DFT results

We ran r2SCAN+rVV10 on YTe2 (space group P4/nmm) and found that its highest mode slope is 4.0 cm-1/GPa, its highest mode Gruneisen parameter is 1.52, its least Gruneisen parameter of modes from 50 cm-1 is 1.0 and its bulk modulus is 65 GPa. We ran DFT-r2SCAN on YPt2Ge2 (space group P4/nmm) (remark: In frozen waves, with the same functional and other k-points, the mode nearest to the one at 153 cm⁻¹ lies at 163, so that frequency is doubtful) and found that its highest mode slope is 4.0 cm-1/GPa, its highest mode Gruneisen parameter is 2.24, its least Gruneisen parameter of modes from 50 cm-1 is 1.4 and its bulk modulus is 144 GPa. When barium pentafluoroaluminate (BaAlF5) (space group P212121) is calculated with DFT-r2SCAN, the highest mode slope is 7.2 cm-1/GPa, the highest mode Gruneisen parameter is 0.43 and the bulk modulus is 43 GPa. We ran DFT-r2SCAN on orthorhombic bismuth metasilicate (space group Cmc21) and found that its highest mode slope is 8.8 cm-1/GPa, its highest mode Gruneisen parameter is 0.64 and its bulk modulus is 75 GPa. In the lab, Bi2SiO5 (monoclinic ferroelectric, Cc) shows a bulk modulus of 69 GPa (300 K, high-pressure synchrotron powder XRD). When chalcopyrite MgSnAs2 (space group I-42d) is calculated with r2SCAN+rVV10, the highest mode slope is 8.5 cm-1/GPa, the highest mode Gruneisen parameter is 1.59, the least Gruneisen parameter of modes from 50 cm-1 is -2.2 and the bulk modulus is 55 GPa. When Zr5CuSn3 (space group P63/mcm) is calculated with DFT-r2SCAN, the highest mode slope is 3.5 cm-1/GPa, the highest mode Gruneisen parameter is 1.63, the least Gruneisen parameter of modes from 50 cm-1 is 0.6 and the bulk modulus is 117 GPa. We ran DFT-r2SCAN on La2CrO6 (space group C2/c) and found that its highest mode slope is 3.1 cm-1/GPa, its highest mode Gruneisen parameter is 0.36, its least Gruneisen parameter of modes from 50 cm-1 is 0.09 and its bulk modulus is 109 GPa. When Ba2CuSi2O7 (space group P-421m) is calculated with DFT-r2SCAN, the highest mode slope is 6.2 cm-1/GPa, the highest mode Gruneisen parameter is 0.58, the least Gruneisen parameter of modes from 50 cm-1 is -0.6 and the bulk modulus is 92 GPa. When Ca2V3O8 (space group C2/m) is calculated with r2SCAN+U, the highest mode slope is 3.8 cm-1/GPa, the highest mode Gruneisen parameter is 0.69, the least Gruneisen parameter of modes from 50 cm-1 is 0.39 and the bulk modulus is 130 GPa. When SrHfO3 (space group Pnma) is calculated with DFT-r2SCAN, the highest mode slope is 5.5 cm-1/GPa, the highest mode Gruneisen parameter is 1.12, the least Gruneisen parameter of modes from 50 cm-1 is 0.33 and the bulk modulus is 167 GPa. When Cr3Te4 (space group C2/m) is calculated with r2SCAN+rVV10, the highest mode slope is 5.0 cm-1/GPa, the highest mode Gruneisen parameter is 1.21, the least Gruneisen parameter of modes from 50 cm-1 is 0.1 and the bulk modulus is 56 GPa. Experiment gives it a bulk modulus of 43 GPa (powder, synchrotron XRD in diamond anvil cell to 30 GPa). When Cu3Au-type TaIr3 is calculated with DFT-r2SCAN, the highest mode slope is 1.3 cm-1/GPa, the highest mode Gruneisen parameter is 2.65, the least Gruneisen parameter of modes from 50 cm-1 is 2.65 and the bulk modulus is 350 GPa.